First-principles data

Formula & Symmetry & Method & Atomic volume [A^3/atom] & measured \\
\hline
wurtzite BP & P63mc & PET-OMAD-S (machine-learned potential) & 11.6 & BP (F-43m): volume 11.77 Å³/atom (diffraction) \\